{"formula": "Al2 As3 In1", "sg": "I-4m2", "case": "(100) face, 4.1 Å film", "xc": "DFT-PBEsol", "average nearest-neighbor distance ⟨dNN⟩ [angstrom]": 2.438, "vertical distance between the film's topmost and bottommost nuclei [angstrom]": 3.074, "smallest interatomic separation [angstrom]": 2.392}
{"formula": "scandium monoselenide", "case": "(001) thin film, about 8 Å thick, with In for the outermost Sc", "xc": "DFT-PBE", "vacuum work function [eV]": 4.23}
{"formula": "alpha-cristobalite GeO2", "sg": "P41212", "xc": "HSE03", "calculated direct band gap [eV]": 4.829, "measured": "GeO2 (rutile, P42/mnm): band gap 4.6 eV (single crystal, spectroscopic ellipsometry)"}
{"formula": "WTiS2Te2", "sg": "P-6m2", "case": "neutral Ti-on-Te antisite, 24-atom cell", "xc": "vdW-DF2", "near-Fermi-level density of states (DOS, window half-width ≈ 0.4 eV) [states/eV per atom]": 0.537, "degree of spin polarisation around EF [%]": -0.30, "maximum local spin moment [μ_B]": 0.642}
{"formula": "delta-tungsten mononitride", "xc": "DFT-PBEsol", "near-Fermi-level density of states (DOS, window half-width ≈ 0.4 eV) [states/eV per atom]": 0.505}
{"formula": "In3AlPAs3", "sg": "P3m1", "case": "neutral Al-on-P antisite, 32-atom cell, from the pure elements", "xc": "PBE+D3", "remark": "doubtful: it includes the strain energy of another functional's geometry", "formation energy E_f [eV]": 2.77}
{"formula": "4H-germanium", "sg": "P63/mmc", "case": "(0001) face, 13.1 Å film, hydrogen-capped", "xc": "DFT-PBE", "conduction band minimum below the vacuum level [eV]": 3.90}
{"formula": "molybdenum mononitride", "sg": "P63/mmc", "case": "C substituting for N (C_{N}), 1 in 16", "xc": "PW91", "near-Fermi-level density of states (DOS, window half-width ≈ 0.4 eV) [states/eV per atom]": 0.407}
{"formula": "zirconium titanate", "sg": "Pmn21", "case": "(100) face, 5.8 Å film", "xc": "DFT-r2SCAN", "conduction band minimum below the vacuum level [eV]": 3.22}
{"formula": "FeSbO4", "sg": "I41md", "xc": "CHGNet 0.3.0 (machine-learned potential)", "lowest optical-branch frequency at the BZ center (negative for an imaginary mode) [1/cm]": 106.7}
{"formula": "Pd2 S3 Te1", "sg": "P21", "case": "(001) face, 12.4 Å film", "xc": "DFT-PBE", "remark": "doubtful: the cells may differ in a second way, such as a distortion that only some of them made, so their differences needn't come from the stated change", "vacuum work function [eV]": 4.75}
{"formula": "Y2Sc4InGaN8", "sg": "Fmm2", "xc": "DFT (LDA)", "hole conductivity effective mass (directional harmonic mean) [mₑ]": 0.376}
{"formula": "Ga2 Se1 Te1", "sg": "P3m1", "xc": "MACE-MPA-0+D3(BJ) (machine-learned potential)", "remark": "without LO-TO splitting", "top zone-centre optical mode [1/cm]": 265}
{"formula": "As2 B5 P3", "sg": "Imm2", "xc": "GFN1-xTB (tight binding)", "modulus of rigidity (Hill average) [GPa]": 133.0, "Young's modulus (Voigt–Reuss–Hill average) [GPa]": 312.3, "Poisson's ratio νH in the Hill approximation": 0.174, "Vickers hardness predicted by an empirical model [GPa]": 20.08}
{"formula": "Ga1 In1 Se2", "sg": "P-6m2", "xc": "HSE06@PBE", "calculated largest eigenvalue gap in the neighborhood of the Fermi level [eV]": 1.060, "calculated E_LUMO − E_HOMO [eV]": 1.060}
{"formula": "beta-gallium(II) sulfide", "case": "2D sheet, 1 layer", "xc": "DFT (LDA)", "cleavage energy [J/m^2]": 0.17}
{"formula": "Ba4 Br1 Cl1 F4 I2", "sg": "I4mm", "xc": "HSEsol", "remark": "doubtful: it includes the strain energy of another functional's geometry", "mixing enthalpy with respect to P4mm Ba2F2BrI and P4mm Ba2F2ClI [meV per atom]": 1.085}
{"formula": "ZrMoTe4", "sg": "P21/m", "xc": "vdW-DF", "remark": "doubtful: it includes the strain energy of another functional's geometry", "heat of formation [eV atom⁻¹]": -0.47}
{"formula": "C8 Ge1 Si7", "sg": "P3m1", "case": "Ga substituting for Si (Ga_{Si}) (site 6 of 7), 4.76% Ga", "xc": "MS2", "remark": "doubtful", "net spin magnetic moment per cell [μ_B]": 0.311, "maximum local spin moment [μ_B]": 0.035}
{"formula": "Cd2 Hf1 O6 Sn1", "sg": "Cm", "xc": "DFT-PBEsol", "heat of formation [eV atom⁻¹]": -1.93}
{"formula": "NiClI", "sg": "R3m", "case": "sheet, 3 layers", "xc": "HSE03", "remark": "doubtful: the run may have ended in a false, metastable or unconverged electronic or spin state", "maximum local spin moment [μ_B]": 1.545}
{"formula": "Al1 Ga1 In1 P3", "sg": "P3m1", "case": "(11-20) face, 6.0 Å film", "xc": "PET-OMAD-S (machine-learned potential)", "surface energy per unit area [J/m^2]": 0.85}
{"formula": "Mn1 W1", "sg": "Cmmm", "case": "(010) face, 12.8 Å film", "xc": "DFT-PBEsol", "surface energy per unit area [J/m^2]": 3.16}
{"formula": "Ge3 Sb2 Se3 Te3", "sg": "Cm", "xc": "SCAN", "hole conductivity effective mass (directional harmonic mean) [mₑ]": 0.211}
{"formula": "Hg1 Li1 Te1", "sg": "Pnma", "xc": "DFT-PBE", "average volume per atom [Å³/atom]": 24.2}
{"formula": "C1 Ti1 W1", "sg": "P3m1", "case": "neutral W self-interstitial (W_{i}), 27-atom cell, from the pure elements", "xc": "DFT-PBE", "formation energy E_f [eV]": 7.51}
{"formula": "Ge1 Pd1 Pt1 Si1", "sg": "Pmn21", "case": "(100) face, 3.6 Å film", "xc": "DFT-PBEsol", "average nearest-neighbor distance ⟨dNN⟩ [angstrom]": 2.413, "vertical distance between the film's topmost and bottommost nuclei [angstrom]": 2.880, "smallest interatomic separation [angstrom]": 2.373}
{"formula": "Ag3 Cd1", "sg": "P63/mmc", "case": "(0001) face, 9.6 Å film", "xc": "DFT-r2SCAN", "remark": "doubtful", "near-Fermi-level density of states (DOS, window half-width ≈ 0.2 eV) [states/eV per atom]": 0.307}
{"formula": "magnesium metagermanate ilmenite", "xc": "revPBE+D3", "heat of formation [eV atom⁻¹]": -2.16, "measured": "MgGeO3 (phase not stated): formation enthalpy -2.5046 eV/atom (298 K)"}
{"formula": "Nb1 S3 Te1 W1", "sg": "P3m1", "case": "neutral vacant S site (Va_{S}) (site 2 of 3), 24-atom cell, from the pure elements", "xc": "PBE+D3(BJ)", "formation energy E_f [eV]": 2.80}
{"formula": "C1 N7 Ti8", "sg": "Cmmm", "xc": "DFT-r2SCAN", "a [angstrom]": 6.010, "unit-cell parameter b [angstrom]": 12.03, "c [angstrom]": 4.250}
{"formula": "SnSi5C6", "sg": "R3", "case": "neutral Si vacancy (site 3 of 3), 24-atom cell", "xc": "PBE+D3", "remark": "doubtful: the moment doesn't fit the electron count, so bands are partly filled on this k-mesh", "net spin magnetic moment per cell [μ_B]": 1.41, "maximum local spin moment [μ_B]": 0.274}